| formula | symmetry | case | method | remark | result | measured |
|---|---|---|---|---|---|---|
| CaPbSn2Se6 | P4/mmm, No. 123 | - | LAK | - | mean density of states in a window of roughly ±0.2 eV centred on E_F 0.397 states/eV per atom | - |
| In5GaSe6 | - | ultrathin sheet | DFT-LDA | doubtful | electron affinity χ 4.4 eV | - |
| MgZn4O5 | I-4m2, No. 119 | at 7.5 GPa | GGA-PBEsol | - | electron effective mass m* 0.19 m_e | - |
| zirconium mononitride | P63/mmc, No. 194 | -0.5% uniaxial strain along [0001] | GGA-PBEsol | - | mean density of states in a window of roughly ±0.2 eV centred on E_F 0.359 states/eV per atom; ⟨v_F⟩ 4.675 10⁵ m/s; strain energy 0.526 meV per atom; σ_uniaxial (tensile > 0) -2.679 GPa | - |
| MnCoPd3Pt3 | Pmm2, No. 25 | +4.5% shear strain between [010] and [100] | MACE-MPA-0 (machine-learned potential) | - | strain energy 10.02 meV per atom; τ 4.758 GPa | - |
| sulvanite-type copper niobium sulfide | - | -1% uniaxial strain along [001] | GGA-PBEsol | - | volume per atom 20 A^3/atom | unstrained Cu3NbS4 (P-43m): volume 20.80 Å³/atom (294 K, diffraction) |
| MoReC2S2 | P2/m, No. 10 | - | SevenNet-l3i5 (machine-learned potential) | - | volume per atom 14 A^3/atom | - |
| PdAu2In3 | R3m, No. 160 | - | GGA-PBE | - | mean density of states in a window of roughly ±0.2 eV centred on E_F 0.423 states/eV per atom | - |
| Na4ZrCO6 | C2 | - | GGA-PBE | - | a-axis length 11.14 Å; b lattice parameter 6.020 Å; c-axis length 6.304 Å; mass density 2.734 g cm⁻³; mean distance to the closest neighbouring atom 1.832 Å; β (conventional cell) 123.2 deg | - |
| Hf3Ru2CoAs3 | Amm2 | +0.75% biaxial strain in the (001) plane | MACE-MPA-0 (machine-learned potential) | - | volume per atom 16 A^3/atom | - |
| MgZn5O6 | C222, No. 21 | -1.5% uniaxial strain along [001] | r2SCAN+rVV10 | - | directionally averaged hole effective mass (harmonic mean) 0.646 m_e | - |
| SnGe3S2Se2 | Pm, No. 6 | +1.6% biaxial strain in the (001) plane | DFT-LDA | - | calculated smallest valence-to-conduction band gap at the same k-point 0.954 eV | - |
| rubidium auride | Pm-3m, No. 221 | -4.5% biaxial strain in the (001) plane, other dimensions held | r2SCAN meta-GGA | - | strain energy 18.24 meV per atom; mean in-plane stress σ_∥ (positive = tensile) -2.007 GPa | - |
| cadmium(II) sulfide | P-6m2, No. 187 | - | LDA (VWN) | doubtful | mean density of states in a window of roughly ±0.4 eV centred on E_F 0.235 states/eV per atom | - |
| Nb2VN3 | P-6m2, No. 187 | +2.4% biaxial strain in the (0001) plane | r2SCAN meta-GGA | - | volume per atom 11 A^3/atom | - |
| InBSb2 | R3m, No. 160 | - | RPBE+D3 | - | volume per atom 27 A^3/atom | - |